Simulation summary

Formula	Space group	System	Functional	Remark	Result	expt.
CaBeO2	I-42d	+1% biaxial strain in the (001) plane	hybrid DFT (HSE06)	-	optical absorption threshold at 10 per micron 7.415 eV; reflectance R at λ = 589 nm 7.859 %; n(589 nm) 1.779; k at 589 nm 0.000; n(193 nm) 2.075; k at 193 nm 0.000	-
VAgO3	C2/m	-	hybrid DFT (HSE06)	-	optical absorption threshold at 10 per micron 3.505 eV; reflectance R at λ = 589 nm 16.48 %; n(589 nm) 2.367; k at 589 nm 0.000; n(193 nm) 2.092; k at 193 nm 1.030	-
CrSO4	C2/c	-	hybrid DFT (HSE06)	-	optical absorption threshold at 10 per micron 5.334 eV; reflectance R at λ = 589 nm 5.923 %; n(589 nm) 1.643; k at 589 nm 0.000; n(193 nm) 1.731; k at 193 nm 0.000	-
BiScO4	Cmmm	-0.5% biaxial strain in the (010) plane	hybrid DFT (HSE06)	-	optical absorption threshold at 10 per micron 3.711 eV; reflectance R at λ = 589 nm 13.47 %; n(589 nm) 2.160; k at 589 nm 0.001; n(193 nm) 2.140; k at 193 nm 0.443	-
Ga2GeS5	Cmcm	-	DFT-PBEsol	-	optical absorption threshold at 10 per micron 1.812 eV; reflectance R at λ = 589 nm 31.09 %; n(589 nm) 3.362; k at 589 nm 0.700; n(193 nm) 1.911; k at 193 nm 1.812	-
SnCaN2	P4/nmm	-	r2SCANh	-	optical absorption threshold at 10 per micron 3.260 eV; reflectance R at λ = 589 nm 18.99 %; n(589 nm) 2.545; k at 589 nm 0.002; n(193 nm) 2.326; k at 193 nm 1.221	-
trirutile VTa2O6	-	+2% biaxial strain in the (001) plane	EV93	not the ground state	optical absorption threshold at 10 per micron 1.133 eV; reflectance R at λ = 589 nm 13.77 %; n(589 nm) 1.954; k at 589 nm 0.581; n(193 nm) 2.036; k at 193 nm 1.370	-
AgBC4N4	P-43m	-0.8% biaxial strain in the (001) plane	HSE12	-	optical absorption threshold at 10 per micron 6.576 eV; reflectance R at λ = 589 nm 4.864 %; n(589 nm) 1.566; k at 589 nm 0.000; n(193 nm) 2.077; k at 193 nm 0.005	-
Ba3ZnAs2O	P4/mmm	-	PBE0	-	optical absorption threshold at 10 per micron 2.760 eV; reflectance R at λ = 589 nm 19.22 %; n(589 nm) 2.549; k at 589 nm 0.166; n(193 nm) 1.947; k at 193 nm 1.701	-
MgPbSe2	Pmc21	on the lattice of PbCdSe2	SCAN0	-	optical absorption threshold at 10 per micron 3.894 eV; reflectance R at λ = 589 nm 17.16 %; n(589 nm) 2.414; k at 589 nm 0.000; n(193 nm) 1.680; k at 193 nm 1.823	-
AlBi2S4I	C2/m	-	DFT (r2SCAN)	-	optical absorption threshold at 10 per micron 2.651 eV; reflectance R at λ = 589 nm 30.93 %; n(589 nm) 3.505; k at 589 nm 0.079; n(193 nm) 1.366; k at 193 nm 1.382	-
ScGeIO6	P312	-	MS-B86bl	doubtful: the cell's symmetry or starting geometry may have kept it from a lower structure	optical absorption threshold at 10 per micron 2.273 eV; reflectance R at λ = 589 nm 19.84 %; n(589 nm) 2.547; k at 589 nm 0.356; n(193 nm) 2.386; k at 193 nm 1.020	-
Mg4PbSiO8	P3m1	-	DFT-PBEsol	-	optical absorption threshold at 10 per micron 2.763 eV; reflectance R at λ = 589 nm 15.23 %; n(589 nm) 2.276; k at 589 nm 0.082; n(193 nm) 2.201; k at 193 nm 0.605	-
Ga2Ca2O5	Ima2	-	HSEsol	-	optical absorption threshold at 10 per micron 5.459 eV; reflectance R at λ = 589 nm 8.970 %; n(589 nm) 1.855; k at 589 nm 0.000; n(193 nm) 2.157; k at 193 nm 0.265	-
Mg2Ti2Ir2InAl	P-4m2	-0.5% biaxial strain in the (001) plane	GW (G0W0 from PBEsol)	-	optical absorption threshold at 10 per micron 1.674 eV; reflectance R at λ = 589 nm 56.32 %; n(589 nm) 6.112; k at 589 nm 2.321; n(193 nm) 1.474; k at 193 nm 2.439	-
Nb3KRb2O9	P3m1	at 12 GPa	OFR2	-	optical absorption threshold at 10 per micron 2.903 eV; reflectance R at λ = 589 nm 21.17 %; n(589 nm) 2.704; k at 589 nm 0.000; n(193 nm) 1.204; k at 193 nm 0.295	-
tetragonal Ti3Bi4O12	-	at 2.5 GPa	hybrid DFT (HSE06)	doubtful: the result may have an error that comes from the set-up or the analysis	optical absorption threshold at 10 per micron 4.649 eV; reflectance R at λ = 589 nm 18.97 %; n(589 nm) 2.543; n(193 nm) 2.828; k at 193 nm 1.979	Ti3Bi4O12 (phase not stated) at ambient pressure: refractive index = 2.6725 (at 589 nm)
Cu2InLaTe4	P2/m	-	M08-HX	-	optical absorption threshold at 10 per micron 3.061 eV; reflectance R at λ = 589 nm 24.36 %; n(589 nm) 2.949; k at 589 nm 0.000; n(193 nm) 2.545; k at 193 nm 2.179	-
ScGa2B2N5	R3m	-	hybrid DFT (HSE06)	-	optical absorption threshold at 10 per micron 4.609 eV; reflectance R at λ = 589 nm 16.69 %; n(589 nm) 2.382; k at 589 nm 0.000; n(193 nm) 2.784; k at 193 nm 1.058	-
SrZnF4	I41/a	+1.5% biaxial strain in the (100) plane	DFT-PBEsol	-	optical absorption threshold at 10 per micron 6.148 eV; reflectance R at λ = 589 nm 4.556 %; n(589 nm) 1.543; k at 589 nm 0.000; n(193 nm) 1.730; k at 193 nm 0.181	unstrained SrZnF4 (I41/a): refractive index = 1.455 (at 589 nm)
Ba2AgLiTe2F2	P-4m2	+6.75% shear strain between [001] and [100]	mBEEF	-	optical absorption threshold at 10 per micron 3.177 eV; reflectance R at λ = 589 nm 18.49 %; n(589 nm) 2.509; k at 589 nm 0.000; n(193 nm) 1.375; k at 193 nm 1.545	-
VBi2AsO8	I-4	on the lattice of Y2VAsO8	DFT (r2SCAN)	-	optical absorption threshold at 10 per micron 2.589 eV; reflectance R at λ = 589 nm 21.38 %; n(589 nm) 2.720; k at 589 nm 0.000; n(193 nm) 2.430; k at 193 nm 1.297	-
HgLiFrSe2	I-4m2	-	r2SCAN0	-	optical absorption threshold at 10 per micron 3.295 eV; reflectance R at λ = 589 nm 17.59 %; n(589 nm) 2.445; k at 589 nm 0.000; n(193 nm) 2.670; k at 193 nm 0.907	-
MgK2Cl2I2	I4/mmm	at 1 GPa	MN12-SX	-	optical absorption threshold at 10 per micron 6.213 eV; reflectance R at λ = 589 nm 8.265 %; n(589 nm) 1.807; k at 589 nm 0.000; n(193 nm) 2.425; k at 193 nm 0.192	-
GaNbF8	Cmmm	-	DD-RSH-CAM	-	optical absorption threshold at 10 per micron 9.961 eV; reflectance R at λ = 589 nm 3.550 %; n(589 nm) 1.464; k at 589 nm 0.000; n(193 nm) 1.534; k at 193 nm 0.000	-
BaBPO5	P3221	-	DFT (r2SCAN)	-	optical absorption threshold at 10 per micron 7.714 eV; reflectance R at λ = 589 nm 6.550 %; n(589 nm) 1.688; k at 589 nm 0.000; n(193 nm) 1.887; k at 193 nm 0.000	-
SiO2	P6322	-2.4% uniaxial strain along [11-20]	hybrid DFT (HSE06)	-	optical absorption threshold at 10 per micron 9.677 eV; reflectance R at λ = 589 nm 2.921 %; n(589 nm) 1.412; k at 589 nm 0.000; n(193 nm) 1.487; k at 193 nm 0.000	unstrained SiO2 (amorphous, fused silica glass): refractive index = 1.458 (at 589 nm)
AlGa2InSb4	C2	-	hybrid DFT (HSE06)	-	optical absorption threshold at 10 per micron 2.018 eV; reflectance R at λ = 589 nm 42.70 %; n(589 nm) 4.653; k at 589 nm 0.725; n(193 nm) 0.914; k at 193 nm 2.536	-
GaIn4P3As2	Imm2	-	r2SCAN50	-	optical absorption threshold at 10 per micron 3.930 eV; reflectance R at λ = 589 nm 21.83 %; n(589 nm) 2.754; k at 589 nm 0.000; n(193 nm) 3.784; k at 193 nm 1.632	-
Al4NPAs2	P-4m2	-	N12-SX	-	optical absorption threshold at 10 per micron 3.165 eV; reflectance R at λ = 589 nm 25.98 %; n(589 nm) 3.077; k at 589 nm 0.074; n(193 nm) 2.170; k at 193 nm 2.835	-
Sc2Y5LaO12	P1	-	hybrid DFT (HSE06)	-	optical absorption threshold at 10 per micron 6.436 eV; reflectance R at λ = 589 nm 10.16 %; n(589 nm) 1.936; k at 589 nm 0.000; n(193 nm) 2.647; k at 193 nm 0.137	-
Ga2Se3	Pnma	on the lattice of Sb2Se3	PBE0-1/3	-	optical absorption threshold at 10 per micron 3.545 eV; reflectance R at λ = 589 nm 19.71 %; n(589 nm) 2.597; k at 589 nm 0.000	unstrained Ga2Se3 (F-43m): refractive index = 2.7 (Wemple-DiDomenico fit to the index from reflectance below the gap)